Simulation summary

| crystal | space group | measured | method | cell volume per atom [Å³/atom] |
|---|---|---|---|---|
| Cd2In2Te5 | C2 | - | r2SCAN+rVV10 | 35 |
| orthorhombic NbYN2 | No. 62 | - | r2SCAN meta-GGA | 13 |
| orthorhombic Co10ThY | No. 65 | - | r2SCAN meta-GGA | 14 |
| orthorhombic NbZrSi3Se | No. 63 | - | r2SCAN meta-GGA | 17 |
| tetragonal NbTiYNaO6F | No. 91 | - | HSE06 hybrid DFT | 12 |
| Ba4RhPt3Si3Sb | R3 | - | r2SCAN meta-GGA | 26 |
| trigonal Nb7Ta9C12N6 | No. 162 | - | r2SCAN meta-GGA | 11 |
| CsCl-type MgDy | - | volume = 27.13 Å³/atom (diffraction) | r2SCAN meta-GGA | 27 |
| trigonal V5Cr2Al5O18 | No. 147 | - | HSE06 hybrid DFT | 9 |
| monoclinic Sn5Ru8Ta3 | No. 12 | - | r2SCAN meta-GGA | 16 |
| orthorhombic CrCa2O4 | No. 55 | - | HSE06 hybrid DFT | 12 |
| tetragonal Pr2SeS2 | No. 122 | - | r2SCAN+rVV10 | 25 |